1. BaCaO2 (Pnma, #62), (010) surface, t_film = 5.5 Å: HSE calculated band gap 2.44 eV
2. Mg$_2$Si (P$\bar{6}$2m, no. 189), (10$\bar{1}$0) facet, film thickness 12.2 Å: rev-vdW-DF2 (remark: doubtful: it includes the strain energy of another functional's geometry) surface energy 0.99 J/m2
3. MnRh5In4 (P4/mmm): PBEsol+DMFT largest lasting moment of a d shell in the paramagnet 3.969 μB, largest instantaneous moment of a d shell 4.072 μB
4. Ba$_2$WO$_5$ (Pnma, no. 62), scandium at the tungsten position (Sc$_{\mathrm{W}}$), 1 out of 4: TPSSh calculated widest gap near the Fermi level 1.729 eV, calculated gap between filled and empty levels 1.267 eV, net spin moment of the cell 3 μB, largest spin moment on one atom 0.803 μB; vs observed: undoped Ba2WO5 (Pnma): band gap 3.9 eV (powder, UV-vis diffuse reflectance)
5. V2CuGa (P21/m): GGA-PBEsol volume 13.0 Å³/atom
6. La$_2$Ir$_4$CuGa$_3$ (P$\bar{4}$m2, no. 115), neutral iridium-site vacancy (V$_{\mathrm{Ir}}$) (site 2 of 3), 30-atom supercell: vdW-DF density of states within about 0.4 eV of the Fermi level 0.489 states/eV per atom
7. Ca$_2$Ag$_6$Zn (P$\bar{3}$m1, no. 164), (0001) facet, film thickness 12.1 Å: GGA-PBEsol (remark: doubtful) density of states within about 0.2 eV of the Fermi level 0.323 states/eV per atom
8. GaAl2N3 (C2/m), (100) surface, 12.3 Å film: HSE surface energy 1.22 J/m2
9. KTiS$_2$ (R3m, no. 160), (11$\bar{2}$0) facet, film thickness 7.1 Å: TM ionization energy 2.09 eV
10. Nb2MoZn (P4/mmm), (110) surface, 11.5 Å film: rev-vdW-DF2 (remark: doubtful: it includes the strain energy of another functional's geometry) surface energy 2.41 J/m2
11. BaMo$_3$Se$_3$ (P6$_3$/m, no. 176), (0001) facet, film thickness 11.2 Å: r²SCAN+D3(BJ)-ATM density of states within about 0.2 eV of the Fermi level 0.506 states/eV per atom
12. Ir6Al2B, (111) film, about 9 Å thick (on the ordered crystal's own axes), with Ga for the outermost Al: HSEsol density of states within about 0.2 eV of the Fermi level 0.537 states/eV per atom
13. wolframite-type NiMoO$_4$: GGA-PBEsol (remark: not the ground state) largest spin moment on one atom 1.476 μB; vs observed: NiMoO4 (C2/m): ordered moment 1.62 μB (for Ni, 1.5 K, neutron powder diffraction)
14. SrMoF$_6$ (R$\bar{3}$, no. 148): GAM (remark: doubtful: it includes the strain energy of another functional's geometry) energy of formation -3.00 eV/atom
15. ScInMnSe$_3$ (Cmcm, no. 63), mercury at the indium position (Hg$_{\mathrm{In}}$), 1 out of 6: GGA-PBEsol (remark: not the ground state) substitution energy 0.29 eV
16. WVO$_4$ (P$\bar{4}$2$_1$m, no. 113): MACE-MPA-0 (machine-learned potential) (remark: doubtful: it relaxed to a cell whose proportions differ from the given one's by over 8%) elastic constant C44 75.02 GPa, Poisson's ratio (Hill average) 0.321, longitudinal speed of sound in a polycrystal 6.278 km/s, transverse speed of sound in a polycrystal 3.223 km/s, elastic Debye temperature 475.8 K
17. ZrPd4Zn5 (P4/mmm), (110) surface, 4.3 Å film: GGA-PBEsol work function 4.55 eV
18. LiYbPb, (11$\bar{2}$0)-oriented film, thickness: approx. 10 Å: GGA-PBEsol lattice constant a 8.386 Å, lattice constant b 10.62 Å, mean distance to the nearest neighbour 2.898 Å, height between the outermost atoms 7.913 Å
19. RbNaPb$_2$As$_2$ (P3m1, no. 156): r²SCAN calculated widest gap near the Fermi level 0.442 eV, calculated gap between filled and empty levels 0.442 eV
20. Tl2TeCl2Br4 (C2/m), (001) surface, 12.1 Å film: HSE calculated smallest direct gap 3.076 eV
21. Sc$_2$ZrGa$_2$, (101)-oriented film, slab thickness of about 12 Å, indexed in the ordered cell, Ga atoms nearest the surface replaced with Al: r²SCAN work function 3.42 eV
22. ScTi3Co4Ni4 (Cm): r²SCAN (remark: doubtful) volume 12.6 Å³/atom
23. InAlBP$_3$ (P3m1, no. 156), arsenic at the phosphorus position (As$_{\mathrm{P}}$) (next to 1 B), 1 out of 27: r²SCAN-L (remark: doubtful: it includes the strain energy of another functional's geometry) substitution energy 0.55 eV
24. Co$_2$Al$_5$ (P6$_3$/mmc, no. 194), indium at the aluminum position (In$_{\mathrm{Al}}$) (next to 10 Al and 3 Co), 1 out of 20: GGA-PBEsol substitution energy 0.90 eV
25. La8As3Se5 (R-3m), I substituting for Se (site 1 of 3), 1 in 10: PET-MAD-S 1.6 (machine-learned potential) substitution energy 2.16 eV
26. Hf$_2$WSi$_3$C$_6$ (P3m1, no. 156), neutral carbon-site vacancy (V$_{\mathrm{C}}$) (site 3 of 6), supercell size: 36 atoms, reference: pure elements: PET-OMAD-S (machine-learned potential) defect formation energy 0.68 eV
27. LaH$_2$I (P$\bar{3}$m1, no. 164): PBEsol+D3 volume 19.6 Å³/atom
28. SrYAgSSe$_2$ (Cmcm, no. 63), (110) facet, film thickness 11.8 Å: GGA-PBEsol ionization energy 5.03 eV
29. Ca$_3$Zn$_{11}$ (Immm, no. 71): r²SCAN elastic Debye temperature 304.2 K
30. InAl$_7$PAs$_7$ (Cm, no. 8), neutral phosphorus on the arsenic site (P$_{\mathrm{As}}$) (site 2 of 5), supercell size: 32 atoms, reference: pure elements: r²SCAN defect formation energy -0.15 eV
31. V5Cr4Zn (P4/mmm), (101) surface, 11.4 Å film: LDA density of states within about 0.2 eV of the Fermi level 1.044 states/eV per atom
32. ScGe$_2$Sb$_3$Te$_8$ (Cm, no. 8), atomically thin sheet, 1-layer slab: HSE calculated smallest direct gap 0.308 eV